{"formula": "CdMg6O8Zn", "sg": "C2/m, monoclinic", "case": "under uniaxial strain of +2.25% in the [100] direction", "xc": "GGA-PBE", "V/N [Å³/atom]": 10.3}
{"formula": "ordered Ta0.5Nb0.5C", "sg": "P-6m2, hexagonal", "xc": "GGA-PBE", "remark": "doubtful: it includes the strain energy of another functional's geometry", "ΔHf [eV/atom]": -0.22}
{"formula": "CSiTaW", "sg": "R3m, rhombohedral", "xc": "GGA-PBEsol", "ΔHf [eV/atom]": -0.19}
{"formula": "Hg4S2SeTe", "sg": "P3m1, trigonal", "case": "-1% (11-20) biaxial strain", "xc": "GGA-PBE", "(11-20) out-of-plane strain [%]": 1.143}
{"formula": "zirconium mononitride", "sg": "P63/mmc, hexagonal", "case": "using the TaN cell parameters", "xc": "GGA-PBEsol", "compression modulus [GPa]": 411, "experiment": "unstrained ZrN (Fm-3m): bulk modulus = 248 GPa"}
{"formula": "Sn2W", "sg": "P6222, hexagonal", "xc": "PET-OMat-S (machine-learned potential)", "V/N [Å³/atom]": 19.9}
{"formula": "lanthanum yttrium oxide", "sg": "P3m1, trigonal", "case": "(11-20) plane strained biaxially by -3.6%, remaining dimensions unchanged", "xc": "GGA-PBE", "ΔE vs. the undeformed cell [meV/atom]": 35.42, "⟨σ∥⟩ (tension positive) [GPa]": -10.95}
{"formula": "TaW", "sg": "Cmmm", "case": "+3% uniaxial strain along [100], other dimensions held", "xc": "PET-OMAD-S (machine-learned potential)", "remark": "without LO-TO splitting", "highest phonon wavenumber at q = 0 (without LO–TO splitting) [cm^-1]": 183}
{"formula": "β-lithium orthovanadate", "case": "under uniaxial strain of +0.8% in the [010] direction", "xc": "GGA-PBE", "remark": "without LO-TO splitting", "highest phonon wavenumber at q = 0 (without LO–TO splitting) [cm^-1]": 819, "experiment": "unstrained Li3VO4 (Pmn21): highest zone-centre phonon = 884 cm⁻¹ (powder, infrared absorption)"}
{"formula": "B2 MnNi", "xc": "GGA-PBE", "D(E) averaged from about 0.2 eV below to about 0.2 eV above EF [states/eV per atom]": 0.777, "spin polarization around the Fermi energy [%]": -66.77, "maximum site-projected spin moment [μB]": 3.397}
{"formula": "ordered GaP0.25As0.75", "sg": "R3m, rhombohedral", "case": "under uniaxial strain of -4.5% in the [0001] direction", "xc": "GFN1-xTB (tight binding)", "V/N [Å³/atom]": 23.0}
{"formula": "manganese phosphorus trisulfide", "sg": "C2/m, monoclinic", "case": "+0.5% (001) biaxial strain", "xc": "rev-vdW-DF2", "V/N [Å³/atom]": 20.1}
{"formula": "AlTaO4", "sg": "Cmmm", "xc": "r2SCAN meta-GGA", "min. optical phonon freq. at Γ (imag. as negative) [cm^-1]": 109.3}
{"formula": "W3TiSe5Te3", "sg": "P3m1", "xc": "PET-OMat-S (machine-learned potential)", "remark": "doubtful: it includes the strain energy of another functional's geometry", "ΔHf [eV/atom]": -0.46}
{"formula": "zirconium orthosilicate", "sg": "C2/m, monoclinic", "xc": "GGA-PBE", "calculated direct gap Eg,dir [eV]": 4.420}
{"formula": "domeykite (tricopper arsenide)", "case": "under uniaxial strain of -2.25% in the [001] direction", "xc": "PET-OMAD-S (machine-learned potential)", "V/N [Å³/atom]": 13.4, "experiment": "unstrained Cu3As (I-43d): volume = 13.91 Å³/atom (diffraction)"}
{"formula": "Ca2O8TeW", "sg": "I-4, tetragonal", "case": "-1% (100) biaxial strain", "xc": "r2SCAN meta-GGA", "calculated band gap [eV]": 3.62}
{"formula": "ordered InP0.5As0.5", "sg": "P3m1, trigonal", "xc": "GGA-PBE", "density [g/cm³]": 4.974, "average nearest-neighbour interatomic distance [angstrom]": 2.610, "cell length a [angstrom]": 4.285, "unit-cell parameter c [angstrom]": 7.044, "mean bond length between the In site and its 4 nearest neighbours [angstrom]": 2.630}
{"formula": "Al2As3In4N3", "sg": "Pmm2, orthorhombic", "case": "-3% (001) biaxial strain", "xc": "GGA-PBEsol", "D(E) averaged from about 0.4 eV below to about 0.4 eV above EF [states/eV per atom]": 0.214, "⟨σ∥⟩ (tension positive) [GPa]": -2.833}
{"formula": "ordered GaP0.5Sb0.5", "sg": "P3m1, trigonal", "xc": "r2SCAN meta-GGA", "V/N [Å³/atom]": 24.4}
{"formula": "ordered W0.5Mo0.5S2", "sg": "P-6m2, hexagonal", "xc": "LDA+SOC", "harmonic mean of the directional hole effective masses [mₑ]": 0.671}
{"formula": "Co2MnNi", "sg": "I4/mmm, tetragonal", "case": "using the Co2NiAl cell parameters", "xc": "rSCAN", "net magnetization [μ_B/atom]": 2.00}
{"formula": "C3Hf3N8", "sg": "Imm2, orthorhombic", "xc": "r2SCAN meta-GGA", "D(E) averaged from about 0.4 eV below to about 0.4 eV above EF [states/eV per atom]": 0.096}
{"formula": "α-TiNBr", "sg": "Pmmn", "xc": "PBE+D2", "V/N [Å³/atom]": 18.4, "experiment": "volume = 18.26 Å³/atom (diffraction)"}
{"formula": "AuGaScY", "sg": "F-43m, cubic", "xc": "WC", "D(E) averaged from about 0.4 eV below to about 0.4 eV above EF [states/eV per atom]": 0.780}
{"formula": "PdNi7", "sg": "P2/m", "case": "+3% biaxial strain in the (001) plane", "xc": "GGA-PBEsol", "cell length a [angstrom]": 4.436, "cell parameter along the b axis [angstrom]": 2.592, "unit-cell parameter c [angstrom]": 8.099, "density [g/cm³]": 9.395, "average nearest-neighbour interatomic distance [angstrom]": 2.448, "shortest Pd–X distance (X in the first shell) [angstrom]": 2.541}
{"formula": "bismuth trioxide", "sg": "Fd-3m, cubic", "xc": "DFT-LDA", "V/N [Å³/atom]": 17.0, "experiment": "Bi2O3 (P-421c): volume = 16.91 Å³/atom (diffraction)"}
{"formula": "Al2AsB2N3", "sg": "Pmm2, orthorhombic", "case": "P = 2 GPa", "xc": "mBJ", "harmonic mean of the directional hole effective masses [mₑ]": 1.543}
{"formula": "MgO4Sr", "sg": "I422, tetragonal", "xc": "GGA-PBEsol", "harmonic mean of the directional hole effective masses [mₑ]": 1.406}
{"formula": "AlCHf3", "sg": "Pm-3m, cubic", "xc": "SevenNet-0 (machine-learned potential)", "shear modulus (VRH average) [GPa]": 45.23, "polycrystalline Young's modulus (Hill) [GPa]": 121.6, "elastic stiffness c11 [GPa]": 239.5, "elastic stiffness c12 [GPa]": 75.35, "elastic stiffness c44 [GPa]": 29.66, "ν (Hill average)": 0.344}
{"formula": "strontium hydride bromide", "sg": "P4/nmm, tetragonal", "case": "using the SrHI cell parameters", "xc": "DFT-LDA", "average electronic part of the relative permittivity": 3.657, "isotropically averaged refractive index n(λ → ∞)": 1.912, "birefringence Δn (ne − no)": -0.046}
{"formula": "AsMn9Mo4", "sg": "P63/mmc, hexagonal", "xc": "GGA-PBE", "cell length a [angstrom]": 7.565, "unit-cell parameter c [angstrom]": 8.270}